tetragonal ordered Mg0.5Zn0.5O (110) (P4/mmm), 4.2 Å thin film | HSE06@PBE | theoretical VBM–CBM gap 2.92 eV [experiment: Mg0.5Zn0.5O (alloy): band gap = 4.5 eV (film, metastable solid solution)]
SnGeSb4Te8, Pb_Sb (site 3 of 4) in a sheet, dopant: Pb, 25% | SCAN (remark: doubtful) | workfunction 4.87 eV
tetragonal CuMg (110) (P4mm), 4.4 Å thin film | r2SCAN meta-GGA (remark: doubtful: it includes the strain energy of another functional's geometry) | surface energy 0.99 J/m2
Nb2W2S6TeSe (Pm) | PBE+D3(BJ) | theoretical VBM–CBM gap 0.00 eV
orthorhombic SnSi2 (010) (Imm2), hydrogen-terminated film, 6.1 Å thick | PET-MAD-S 1.6 (machine-learned potential) | surface energy γ relative to the bulk crystal and gas-phase H2 0.403 J/m2
Al3SbP2 (Cc) | HSE03 (remark: doubtful: it includes the strain energy of another functional's geometry) | energy of mixing ΔE_mix (reference states: AlP and AlSb, both in space group F-43m) 40.89 meV/atom
hexagonal CdS, As_S, biaxial ε∥ = -0.8% on (0001), 25% As | HSE06 hybrid DFT (remark: doubtful: the k-mesh, or the interpolation on it, may be too coarse) | total magnetization of the cell 0.000 Bohr magnetons | largest local magnetic moment (spin contribution) 0.000 Bohr magnetons
3C-SiC (F-43m), (110) surface, 13.9 Å film, hydrogen-capped | DFT (PBE) | ionization energy 5.00 eV
trigonal In2AlSc3N6 (P31m), V_Sc×, supercell size: 36 atoms, reference: pure elements | DFT (PBEsol) | formation enthalpy 10.36 eV
cubic ordered KI0.75Cl0.25 (Pm-3m) | DFT (PBEsol) | bulk modulus B 13 GPa
Mg3ZnF8 (Cmmm) | DFT (PBEsol) | cell length a 6.568 Å | lattice parameter b 6.586 Å | unit-cell edge length c 6.152 Å
silver subfluoride (Ag2F), (11-20) surface plane, 7.4 Å thin film | r2SCAN meta-GGA | surface energy 0.79 J/m2
hexagonal Na3Cl2Br (11-20) (P-6m2), 6.0 Å thin film | PBE+D3(BJ) (remark: doubtful: it includes the strain energy of another functional's geometry) | surface energy 0.41 J/m2
Na4H3F (P4/mmm), (110) surface, 9.6 Å film | DFT (PBE) | surface energy 0.21 J/m2
orthorhombic SnCu3 (Pmmn) | PET-MAD-S 1.6 (machine-learned potential) | volume 14.0 Å^3/atom [experiment: volume = 14.05 Å³/atom (diffraction)]
alpha-cristobalite SiO2 (P41212), (001) surface, 5.3 Å film | rev-vdW-DF2 | electron affinity (EA) 4.33 eV [experiment: SiO2 (phase not stated): electron affinity = 0.9 eV]